| crystal | symmetry | system | measured | functional | remark | result |
|---|---|---|---|---|---|---|
| AuCl3 | P21/c | - | - | HSE06+D3(BJ) | doubtful | reciprocal of the direction-averaged inverse hole effective mass 2.535 mₑ |
| RbHSe | P2_1/m | - | - | PBE0 | - | computed Eg (direct) 4.303 eV; VRH shear modulus G 4.58 GPa; Hill-averaged Young's modulus 12.03 GPa; VRH Poisson's ratio 0.314; speed of sound (longitudinal, polycrystalline) 2.356 km s⁻¹; polycrystalline transverse sound velocity 1.227 km s⁻¹ |
| Hg2SnSiP4 | C2 | - | - | r2SCAN meta-GGA | - | volume per atom 23.2 Å3/atom |
| TaMoCo4 | P-3m1 | - | - | HSE06 hybrid DFT | - | computed bandgap energy 0.00 eV |
| RbSeO2F | P2_1/m | -0.8% biaxial strain in the (001) plane | - | HSE06 hybrid DFT | - | volume per atom 21.1 Å3/atom |
| Ba2UZnO6 | Fm-3m | - | - | DSH | - | computed bandgap energy 4.89 eV |
| HgBrI | Cmc21 | - | - | HSE06+D3 | - | a 4.843 angstrom; unit cell dimension b 7.353 angstrom; length of lattice vector c 13.38 angstrom; mass density 5.679 g cm⁻³; mean nearest-neighbor separation 2.517 angstrom; min. I–1NN distance 2.617 angstrom |
| Mo3C2 | P4/mbm | - | - | DFT (PBEsol) | - | volume per atom 10.8 Å3/atom |
| CaInVF6 | P312 | - | - | HSE06 hybrid DFT | - | computed bandgap energy 3.40 eV |
| Hf2ZrSe4Te2 | P-3m1 | - | - | r²SCAN+D3(BJ) | - | volume per atom 27.1 Å3/atom |
| Sc3Rh4Zn | R-3m | - | - | r2SCAN meta-GGA | - | ΔHf -0.97 eV/atom |
| RbCr5S8 | C2/m | - | volume = 18.40 Å³/atom (diffraction) | DFT (PBEsol) | - | volume per atom 18.1 Å3/atom |
| GaAlSTeSe | P1 | -1% biaxial strain in the (100) plane | - | HSE06 hybrid DFT | - | lowest photon energy hν with α ≥ 10 μm⁻¹ 3.378 eV; reflectance at 589 nm 20.97 %; real part of the complex refractive index at 589 nm 2.690; optical extinction coefficient at a wavelength of 589 nm 0.000; real part of the complex refractive index at 193 nm 2.473; optical extinction coefficient at a wavelength of 193 nm 2.244 |
| Ca2GeO4 | P2_1/c | - | Ca2GeO4 (Pnma): volume = 14.46 Å³/atom (295 K, diffraction) | r2SCAN meta-GGA | - | volume per atom 13.1 Å3/atom |
| MgCu2SiSSe3 | P1 | P1 order with 50% unlike pairs | - | r²SCAN+D4 | - | average electron effective mass 0.19 mₑ |
| Na2Fe2OSe2 | I4/mmm | spins up-up-down-down | Na2Fe2OSe2 (I4/mmm): ordered moment = 3 μB (powder, for Fe, 57Fe Mössbauer hyperfine field extrapolated to 0 K) | GAM | - | density of states within about 0.4 eV of the Fermi energy 0.397 states/eV per atom; largest local spin magnetic moment μ_spin 3.440 μ_B; relative energy ΔE (FM start = 0) -2.872 meV per Fe atom |
| CsPrCdSe3 | Cmcm | -3% biaxial strain in the (001) plane | - | DFT (PBEsol) | doubtful | E_strain 10.14 meV atom⁻¹ |
| Ir3Fe3Cu2 | Cmmm | -2.4% biaxial strain in the (001) plane | - | DFT (PBEsol) | - | a 6.929 angstrom; unit cell dimension b 7.350 angstrom; length of lattice vector c 3.821 angstrom; mass density 14.87 g cm⁻³; mean nearest-neighbor separation 2.498 angstrom; min. Cu–1NN distance 2.525 angstrom |
| HfMnCoPt | Pmmm | -0.5% biaxial strain in the (001) plane | - | optB86b-vdW | - | net spin moment 0.94 μB per atom |
| GeSnSeTe | P6_3mc | - | - | r²SCAN+rVV10 | - | ΔHf -0.07 eV/atom |
| NaBa2O6At | Fm-3m | - | - | PET-MAD-S 1.6 (machine-learned potential) | without LO-TO splitting | top zone-centre optical mode 674 cm-1 |
| cubic Laves phase ScCo2 | - | - | - | optB86b-vdW | - | density of states within about 0.2 eV of the Fermi energy 1.232 states/eV per atom; spin polarisation in the vicinity of the Fermi level -11.39 %; largest local spin magnetic moment μ_spin 0.078 μ_B |
| HoCo3Cu2 | P6/mmm | - | - | DFT (PBEsol) | - | ΔHf -0.06 eV/atom |
| Sr2Cu2MgO2Se2 | I4/mmm | - | - | DFT (PBEsol) | - | VRH shear modulus G 44.77 GPa; Hill-averaged Young's modulus 113.3 GPa; elastic stiffness constant C11 174.8 GPa; elastic stiffness constant C12 56.75 GPa; elastic stiffness constant C13 46.17 GPa |
| TiWMoCo | Imm2 | +1% uniaxial strain along [010], other dimensions held | - | HSE06 hybrid DFT | - | density of states within about 0.2 eV of the Fermi energy 0.567 states/eV per atom; spin polarisation in the vicinity of the Fermi level 30.17 %; largest local spin magnetic moment μ_spin 1.943 μ_B; E_strain 1.624 meV atom⁻¹; uniaxial stress σ (positive in tension) 3.626 GPa |
| V2SSe3 | Pmm2 | - | - | rev-vdW-DF2 | - | density of states within about 0.4 eV of the Fermi energy 0.464 states/eV per atom; spin polarisation in the vicinity of the Fermi level -21.89 %; largest local spin magnetic moment μ_spin 0.923 μ_B |
| Co3Ru2Cu2 | C2/m | - | - | r2SCAN meta-GGA | - | density of states within about 0.2 eV of the Fermi energy 0.781 states/eV per atom; spin polarisation in the vicinity of the Fermi level -5.28 %; largest local spin magnetic moment μ_spin 1.960 μ_B |
| Fe2Ir4Au3 | C2/m | - | - | DFT-LDA | - | density of states within about 0.2 eV of the Fermi energy 1.186 states/eV per atom; spin polarisation in the vicinity of the Fermi level 12.48 %; largest local spin magnetic moment μ_spin 2.623 μ_B |
| CsSrBiBr6 | P-31c | - | - | r2SCAN meta-GGA | - | ΔHf -1.77 eV/atom |
| BaSrScSbO6 | R3 | on the lattice of BaSrScBiO6 | - | HSE06 hybrid DFT | doubtful | average electron effective mass 0.58 mₑ |
| HfO2 | Pca21 | -0.75% uniaxial strain along [001] | unstrained HfO2 (P21/c): volume = 11.53 Å³/atom (diffraction) | r2SCAN meta-GGA | - | volume per atom 11.1 Å3/atom |
| SrCu2GeS4 | P3221 | +1.5% uniaxial strain along [11-20] | unstrained SrCu2GeS4 (trigonal): band gap = 2.8 eV | HSE06 hybrid DFT | - | computed bandgap energy 2.54 eV |